Computed values

MnNi₆Ga [P6̄m2] by DFT-PBEsol (remark: doubtful) → D_calc 9.094 g/cm3, mean NN distance 2.469 Å
Ta2VMn2Co [Cmcm] by DFT-r2SCAN → D_calc 12.15 g/cm3, mean NN distance 2.456 Å, lattice parameter along the a axis 4.807 Å, b-axis length 8.669 Å, unit-cell edge length c 7.634 Å, average nearest-neighbor distance around Mn (CN = 12) 2.625 Å
CaAgP [P-62m] by DFT-r2SCAN → D_calc 4.965 g/cm3, mean NN distance 2.759 Å, lattice parameter along the a axis 7.035 Å, unit-cell edge length c 4.189 Å, average nearest-neighbor distance around P (CN = 9) 2.852 Å [lab value: a = 7.043, c = 4.161 Å (hexagonal ordered-Fe2P type, 300 K, powder XRD)]
La₄ZnCdAs₈ [I4̄2m] by DFT-r2SCAN → D_calc 6.405 g/cm3, mean NN distance 2.780 Å, lattice parameter along the a axis 5.678 Å, unit-cell edge length c 21.44 Å, average nearest-neighbor distance around Zn (CN = 4) 2.552 Å, average nearest-neighbor distance around Cd (CN = 4) 2.660 Å
Fe₁₂Pd₃Pt [Im3̄m] by DFT-PBEsol → D_calc 9.954 g/cm3, mean NN distance 2.592 Å, lattice parameter along the a axis 7.339 Å, average nearest-neighbor distance around Pt (CN = 12) 2.598 Å, average nearest-neighbor distance around Pd (CN = 12) 2.593 Å
Sr₄In₂Au₆SnGe₇ [I4̄2m] by DFT-r2SCAN → D_calc 8.806 g/cm3, mean NN distance 2.771 Å, average nearest-neighbor distance around Sn (CN = 4) 2.775 Å, average nearest-neighbor distance around Ge (CN = 4) 2.693 Å
ordered In₀.₂₅Al₀.₇₅P [Pmm2] by DFT-r2SCAN → D_calc 3.065 g/cm3, mean NN distance 2.387 Å, lattice parameter along the a axis 3.940 Å, b-axis length 7.890 Å, unit-cell edge length c 5.572 Å, average nearest-neighbor distance around P (CN = 4) 2.416 Å
Zr₄Nb₄Ni [I4/mmm] by DFT-r2SCAN → D_calc 7.634 g/cm3, mean NN distance 2.839 Å, lattice parameter along the a axis 9.817 Å, unit-cell edge length c 3.589 Å, average nearest-neighbor distance around Zr (CN = 12) 3.095 Å, average nearest-neighbor distance around Nb (CN = 12) 3.012 Å
Ta₃Cu₂AuZn₆ [Cmmm] by DFT-r2SCAN → D_calc 11.87 g/cm3, mean NN distance 2.628 Å, lattice parameter along the a axis 3.991 Å, b-axis length 12.00 Å, unit-cell edge length c 7.356 Å, average nearest-neighbor distance around Cu (CN = 12) 2.674 Å
Ba2Cu3AgO4 [C2/m] by DFT-r2SCAN → D_calc 6.218 g/cm3, mean NN distance 2.003 Å, lattice parameter along the a axis 11.59 Å, b-axis length 5.676 Å, unit-cell edge length c 5.860 Å, ∠(a, c) of the conventional cell 118.0 deg
Zr₂SO₃I₄ [P1] by HSE06+D3 → D_calc 4.468 g/cm3, mean NN distance 2.227 Å, lattice parameter along the a axis 6.820 Å, b-axis length 6.881 Å, unit-cell edge length c 7.462 Å, average S nearest-neighbor distance 1.691 Å
NiRh₃Al₈ [Pm3̄m] by DFT-r2SCAN → D_calc 5.013 g/cm3, mean NN distance 2.473 Å, lattice parameter along the a axis 5.781 Å, average nearest-neighbor distance around Rh (CN = 8) 2.519 Å, average nearest-neighbor distance around Ni (CN = 8) 2.458 Å
In₂AlTe₃ [C2/m] by HSE06+D3 → D_calc 5.134 g/cm3, mean NN distance 2.705 Å, lattice parameter along the a axis 18.26 Å, b-axis length 4.234 Å, unit-cell edge length c 11.00 Å, ∠(a, c) of the conventional cell 103.4 deg
rhombohedral V₂O₃ by DFT-r2SCAN → D_calc 4.949 g/cm3, mean NN distance 1.973 Å, lattice parameter along the a axis 4.982 Å, unit-cell edge length c 14.04 Å, average nearest-neighbor distance around V (CN = 6) 2.021 Å [lab value: density 4.87 g/cm³ (corundum, given as specific gravity), a = 4.942, c = 13.99 Å (diffraction)]
CsLiTeBr₂Cl₄ [C2] by DFT-PBEsol → D_calc 3.123 g/cm3, mean NN distance 2.656 Å, lattice parameter along the a axis 6.794 Å, b-axis length 11.46 Å, unit-cell edge length c 7.789 Å, ∠(a, c) of the conventional cell 93.38 deg
AlNb₂W₅ [Pm] by DFT-r2SCAN → D_calc 14.45 g/cm3, mean NN distance 2.731 Å, lattice parameter along the a axis 5.513 Å, b-axis length 4.508 Å, unit-cell edge length c 5.516 Å, ∠(a, c) of the conventional cell 108.4 deg
VFe2S4 [Pm] by DFT-r2SCAN → D_calc 4.361 g/cm3, mean NN distance 2.213 Å, lattice parameter along the a axis 8.801 Å, b-axis length 3.219 Å, unit-cell edge length c 8.878 Å, ∠(a, c) of the conventional cell 118.3 deg
ordered Ta₀.₇₅Nb₀.₂₅Au₂ [Immm] by DFT-r2SCAN → D_calc 17.86 g/cm3, mean NN distance 2.702 Å, lattice parameter along the a axis 4.650 Å, b-axis length 8.057 Å, unit-cell edge length c 10.98 Å, average nearest-neighbor distance around Nb (CN = 14) 2.977 Å
CaMg₅AlGa [C2/c] by DFT-PBEsol → D_calc 2.317 g/cm3, mean NN distance 2.837 Å, lattice parameter along the a axis 9.434 Å, b-axis length 10.59 Å, unit-cell edge length c 8.245 Å, ∠(a, c) of the conventional cell 116.0 deg
AgBC₄P₂N₂ [Cmm2] by DFT-HSE06 → D_calc 1.857 g/cm3, mean NN distance 1.453 Å, lattice parameter along the a axis 8.277 Å, b-axis length 9.178 Å, unit-cell edge length c 6.043 Å, average N nearest-neighbor distance 1.152 Å
Ca2RuAlO6 [Fm-3m] by DFT-HSE06 (remark: not the ground state) → D_calc 4.683 g/cm3, mean NN distance 2.034 Å, lattice parameter along the a axis 7.557 Å, average nearest-neighbor distance around Ca (CN = 12) 2.672 Å
Zr₃NbRu [R3m] by DFT-r2SCAN → D_calc 7.927 g/cm3, mean NN distance 2.777 Å, lattice parameter along the a axis 4.789 Å, unit-cell edge length c 14.80 Å, average nearest-neighbor distance around Zr (CN = 4) 2.896 Å, average nearest-neighbor distance around Nb (CN = 4) 2.768 Å
Ni₅AuInCo [Immm] by DFT-PBEsol → D_calc 11.13 g/cm3, mean NN distance 2.579 Å, average nearest-neighbor distance around In (CN = 12) 2.599 Å, average nearest-neighbor distance around Co (CN = 12) 2.599 Å
Cd₄HgS₂Se₃ [Cm] by DFT-r2SCAN → D_calc 5.720 g/cm3, mean NN distance 2.594 Å, lattice parameter along the a axis 14.18 Å, b-axis length 4.281 Å, unit-cell edge length c 10.47 Å, ∠(a, c) of the conventional cell 119.6 deg